Ni4AgAl5 (P4/mmm), (101) surface, 11.3 Å film; DFT (r2SCAN); calculated band gap Eg: 0.00 eV
BeCu (Pm-3m), (110) surface, 9.4 Å film; hybrid DFT (HSE06); calculated band gap Eg: 0.00 eV
BiSb₃S₈ (Cm, no. 8); DFT (LDA); calculated band gap Eg: 0.93 eV
Sc₂ZrN₃, slab model of the (001) surface, about 10 Å thick ({110} on the underlying cubic axes), with In for the outermost Sc; HISS; calculated band gap Eg: 0.00 eV
Cs2AsPS6 (Imm2); hybrid DFT (HSE06); calculated band gap Eg: 2.70 eV
Mg2Ni10AsP3 (C2); DFT (PBEsol); calculated band gap Eg: 0.00 eV
LiCdBO3 (P-1), (001) surface, 5.5 Å film; BEEF-vdW; calculated band gap Eg: 2.87 eV
MgTe (P4₂/mnm, no. 136); DD-r2SCANH; calculated band gap Eg: 3.98 eV; vs lab value: MgTe (phase not stated): band gap 3.5 eV (approximate)
TaMo6 (I4/mmm); HISS; calculated band gap Eg: 0.00 eV
Co₄Ru₃Ni (P-4m2, no. 115); HSE12s; calculated band gap Eg: 0.00 eV
Ta₃Al₂(1 0 0) slab (P4/mbm, no. 127), 13.8 Å film; HISS+SOC; calculated band gap Eg: 0.00 eV
MgLa2Al (Fm-3m), (110) surface, 8.1 Å film; HSE12s; calculated band gap Eg: 0.00 eV
BaIr₄In₆, slab model of the (001) surface, about 10 Å thick (on the ordered crystal's own axes), with Al for the outermost In; mBEEF; calculated band gap Eg: 0.00 eV
GaTaO₄(1 0 0) slab (C2/m, no. 12), 6.0 Å film; HSE03; calculated band gap Eg: 2.83 eV; vs lab value: bulk GaTaO4 (P2/c): band gap 4.61 eV (powder, diffuse reflectance)
Mg2Zn3SSe4 (Cm), (010) surface, 6.0 Å film; hybrid DFT (HSE06); calculated band gap Eg: 3.32 eV
ZrTl₂Ga (Fmmm, no. 69); hybrid DFT (HSE06); calculated band gap Eg: 0.00 eV
In₂Ga₂AlSb₅(1 0 0) slab (I-4m2, no. 119), 4.4 Å film; hybrid DFT (HSE06); calculated band gap Eg: 1.45 eV
TiWRu₃CoNi₂ (P-4m2, no. 115); DFT (PBEsol); calculated band gap Eg: 0.00 eV
ScV₃Ru₄ (P4/mmm, no. 123); rMS-RPBEl; calculated band gap Eg: 0.00 eV
BaIn₂Te₄(1 0 0) slab (I422, no. 97), 16.9 Å film; hybrid DFT (HSE06); calculated band gap Eg: 1.91 eV
Rh₃Si (I4/mcm, no. 140); hybrid DFT (HSE06); calculated band gap Eg: 0.00 eV
Mn₂Hf₂ZrS₈ (C2, no. 5); hybrid DFT (HSE06); calculated band gap Eg: 1.40 eV
Mg₂Au₄CuSn(10-10) slab (R-3m, no. 166), 5.3 Å film; hybrid DFT (HSE06); calculated band gap Eg: 0.00 eV
TaPt₂(1 1 0) slab (Immm, no. 71), 11.4 Å film; hybrid DFT (HSE06); calculated band gap Eg: 0.00 eV